Computed values

| crystal | space group | case | functional | result | experiment |
|---|---|---|---|---|---|
| Al2Mg2SbN5 | P2_1 | - | HSE06 | theoretical smallest direct band-gap energy Eg,dir 3.57 eV | - |
| LiAg2F6 (lithium silver fluoride) | C2/c | - | r2SCAN | theoretical smallest direct band-gap energy Eg,dir 0.33 eV | - |
| Ag2PdO2 | Immm | - | HSE06 | theoretical smallest direct band-gap energy Eg,dir 2.28 eV | - |
| Sr2Cu2S3 (strontium copper sulfide) | R-3m | spin-paired calculation | PBE | theoretical smallest direct band-gap energy Eg,dir 1.21 eV | - |
| Cs2CaNiF6 (cesium calcium nickel fluoride) | Fm-3m | - | HSE06 | theoretical smallest direct band-gap energy Eg,dir 6.58 eV | - |
| NaH | Pm-3m | - | r2SCAN | theoretical smallest direct band-gap energy Eg,dir 5.16 eV | - |
| NbSiSe4I4 | P-1 | - | HSE06 | theoretical smallest direct band-gap energy Eg,dir 1.29 eV | - |
| RbLuSe2 (rubidium lutetium selenide) | R-3m | - | r²SCAN+rVV10 | theoretical smallest direct band-gap energy Eg,dir 3.12 eV | - |
| CsPbBiF6 | P3m1 | - | HSE06 | theoretical smallest direct band-gap energy Eg,dir 5.35 eV | - |
| strontium hexafluoroplumbate(IV) | P4_2/mcm | - | HSE06 | theoretical smallest direct band-gap energy Eg,dir 5.48 eV | - |
| RbClO4Ne | F-43m | - | HSE06 | theoretical smallest direct band-gap energy Eg,dir 7.71 eV | - |
| caesium lead chloride | C2/c | - | HSE06 | theoretical smallest direct band-gap energy Eg,dir 4.76 eV | - |
| PdIn4Br4 | P-43m | - | HSE06 | theoretical smallest direct band-gap energy Eg,dir 1.40 eV | - |
| FeSi4P4 | P1 | - | HSE06 | theoretical smallest direct band-gap energy Eg,dir 2.08 eV | smallest direct gap = 1.29 eV (powder, diffuse reflectance) |
| Ca2HgO3 (calcium mercury oxide) | Amm2 | - | r2SCAN | theoretical smallest direct band-gap energy Eg,dir 2.49 eV | - |
| ordered Rb1.5K0.5O | P2_1/m | - | HSE06 | theoretical smallest direct band-gap energy Eg,dir 3.10 eV | - |
| PbSc2S4 (lead scandium sulfide) | Pnma | - | r²SCAN+rVV10 | theoretical smallest direct band-gap energy Eg,dir 2.01 eV | - |
| KCuCoS2 (potassium copper cobalt sulfide) | I-4m2 | - | r2SCAN | theoretical smallest direct band-gap energy Eg,dir 0.97 eV | - |
| TlF | P213 | - | HSE06 | theoretical smallest direct band-gap energy Eg,dir 3.76 eV | - |
| TiVO3 (titanium vanadium oxide) | R3c | - | PBE | theoretical smallest direct band-gap energy Eg,dir 0.58 eV | - |
| CdBaAsF | P4/nmm | - | HSE06 | theoretical smallest direct band-gap energy Eg,dir 1.65 eV; mass density 6.05 g/cm³; energy relative to the most stable decomposition products -5 meV atom⁻¹ | - |
| disilver selenide | Cmcm | - | HSE06 | theoretical smallest direct band-gap energy Eg,dir 1.41 eV | Ag2Se (P212121): band gap = 0.08 eV (293 K) |
| indium trifluoride | R-3c | - | HSE06 | theoretical smallest direct band-gap energy Eg,dir 6.32 eV; mass density 4.33 g/cm³; energy relative to the most stable decomposition products -892 meV atom⁻¹ | band gap = 8.2 eV, density = 4.39 g/cm³ (hexagonal, 298 K) |
| Cs2AgP (cesium silver phosphide) | Cmcm | - | HSE06 | theoretical smallest direct band-gap energy Eg,dir 1.61 eV; mass density 4.71 g/cm³; energy relative to the most stable decomposition products -19 meV atom⁻¹ | - |
| BaO4H2 | C2/c | - | HSE06 | theoretical smallest direct band-gap energy Eg,dir 5.46 eV | - |
| Na3AgP2O8 | C2/m | - | r2SCAN | theoretical smallest direct band-gap energy Eg,dir 0.58 eV | - |
| thallium hexachlorostannate | Fm-3m | - | HSE06 | theoretical smallest direct band-gap energy Eg,dir 3.78 eV | - |
| lutetium sesquiselenide | C2/m | - | r²SCAN+rVV10 | theoretical smallest direct band-gap energy Eg,dir 1.18 eV | - |
| CrLi3H2O2 | I4/mmm | - | r2SCAN | theoretical smallest direct band-gap energy Eg,dir 2.35 eV | - |
| YNb3O6 (yttrium niobium oxide) | P6_322 | - | PBE | theoretical smallest direct band-gap energy Eg,dir 1.44 eV | - |
| ferric antimonate | P2_1/c | - | HSE06 | theoretical smallest direct band-gap energy Eg,dir 3.52 eV | - |
| Na2CdSnTe4 (sodium cadmium tin telluride) | I-42m | - | HSE06 | theoretical smallest direct band-gap energy Eg,dir 1.21 eV | - |